NaTl-type ZnLi in Fd-3m, [001], [110] shear strain component = +5.4%; GGA-PBEsol; electronic density of states near the Fermi level (within about 0.2 eV) 0.305 states/eV per atom; avg. Fermi velocity v_F 10.05 10⁵ m/s; orientationally averaged unscreened plasma frequency 7.965 eV; direction-averaged ρλ 8.292 10⁻¹⁶ Ω m²; total energy per atom referenced to zero strain 6.481 meV/atom; shear stress τ 2.824 GPa
α-Ti, at 9 GPa; GGA-PBEsol; in-plane ρ_0 × λ (⊥ c) 11.94 10⁻¹⁶ Ω m²; ρ × λ parallel to the c axis 9.087 10⁻¹⁶ Ω m²
tetragonal ordered AlP0.25As0.75 in I-42m; GGA-PBEsol; a-axis length 5.628 Å; cell length c 11.25 Å; mass density 3.388 g/cc; mean nearest-neighbor separation 2.410 Å
trigonal GaInNAs in P3m1; r²SCAN+rVV10 (remark: doubtful); avg. Fermi velocity v_F 3.472 10⁵ m/s
tetragonal NbN in I4_1md; AM05; volume per atom 11 Å^3/atom; vs measured: NbN (Fm-3m): volume = 10.57 Å³/atom (diffraction)
cubic LiBa3 in Fm-3m; GGA-PBEsol; calculated bandgap 0.0 eV
LiBSiO4 in I-4; GGA-PBEsol (remark: without LO-TO splitting); top zone-centre optical mode 976 cm^-1
ZnSe, biaxial ε_∥ = +1.5%, (001) plane; GGA-PBEsol; electron effective mass m* 0.09 mₑ; vs measured: unstrained ZnSe (F-43m): electron mass = 0.13 m_e
tetragonal Ag2BaS2 in I4/mmm; r2SCAN meta-GGA; volume per atom 23 Å^3/atom; vs measured: Ag2BaS2 (P-3m1): volume = 23.97 Å³/atom (diffraction)
tetragonal HfTa3C4 in P4/mmm; GGA-PBE; electronic density of states near the Fermi level (within about 0.2 eV) 0.314 states/eV per atom
bcc K, at 6 GPa; PET-OMAD-S (machine-learned potential); volume per atom 39 Å^3/atom; vs measured: K (Im-3m) at ambient pressure: volume = 72.23 Å³/atom (78 K, diffraction)
tetragonal Mo2W in I4/mmm, same cell size and shape as TiMo2; GGA-PBEsol; mean nearest-neighbor separation 2.710 Å; ⟨d_NN⟩ (W site, 8-fold coordination) 2.710 Å
InTi2C MAX phase, biaxial ε_∥ = +2%, (0001) plane; GGA-PBEsol; a-axis length 3.170 Å; cell length c 13.91 Å; mass density 6.108 g/cc; mean nearest-neighbor separation 2.349 Å; minimum distance from Ti to its nearest neighbors 2.129 Å; longest Ti–neighbour distance in the first coordination sphere 2.129 Å; vs measured: unstrained InTi2C (MAX phase, P63/mmc): a = 3.13, c = 14.06 Å; unstrained InTi2C (P63/mmc): density = 6.2 g/cm³ (theoretical density from lattice parameters)
hexagonal CuIr in P-6m2; r2SCAN meta-GGA; ρ(300 K) 23 uOhm cm
TaMo2Pt in P42/mmc; PET-MAD-S 1.6 (machine-learned potential); Hill-averaged shear modulus G_H 77.35 GPa; VRH-averaged elastic modulus E 207.2 GPa; elastic constant C11 407.2 GPa; elastic constant C12 120.7 GPa; elastic constant C13 134.0 GPa; elastic constant C33 345.0 GPa
L12 TaCo3 in Pm-3m, +2% uniaxial strain along [001]; GGA-PBEsol; in-plane ρ_0 × λ (⊥ c) 9.418 10⁻¹⁶ Ω m²; ρ × λ parallel to the c axis 9.267 10⁻¹⁶ Ω m²; total energy per atom referenced to zero strain 4.042 meV/atom; uniaxial stress σ (positive in tension) 5.568 GPa
trigonal NbZrCN in P3m1; GGA-PBE; volume per atom 12 Å^3/atom
rock-salt YAs in Fm-3m; r2SCAN meta-GGA (remark: doubtful); ρ(300 K) 35 uOhm cm
rhombohedral NaNCO in R3m; r2SCAN meta-GGA; directionally averaged hole effective mass (harmonic mean) 2.329 mₑ
fluorite-type BaCl2; GGA-PBEsol; directionally averaged hole effective mass (harmonic mean) 1.143 mₑ; Hill-averaged shear modulus G_H 13.14 GPa; VRH-averaged elastic modulus E 34.89 GPa; elastic constant C11 56.60 GPa; elastic constant C12 22.22 GPa; elastic constant C44 10.97 GPa
B1 TiC, biaxial ε_∥ = +2.4%, (001) plane; rev-vdW-DF2; electronic density of states near the Fermi level (within about 0.2 eV) 0.154 states/eV per atom; avg. Fermi velocity v_F 5.550 10⁵ m/s; orientationally averaged unscreened plasma frequency 3.473 eV; unscreened plasma energy in the basal plane 3.502 eV; intraband plasma energy for polarisation parallel to the c axis 3.412 eV; direction-averaged ρλ 24.71 10⁻¹⁶ Ω m²
hexagonal ScCaGeH in P-6m2; r2SCAN meta-GGA; electronic density of states near the Fermi level (within about 0.2 eV) 0.086 states/eV per atom
TaW3 in Cmmm; GGA-PBEsol; a-axis length 3.178 Å; unit-cell parameter b 4.507 Å; cell length c 8.986 Å; mass density 18.90 g/cc; mean nearest-neighbor separation 2.726 Å
cubic Hg2Na in Fd-3m; GGA-PBEsol; volume per atom 25 Å^3/atom; vs measured: Hg2Na (P6/mmm): volume = 23.58 Å³/atom (diffraction)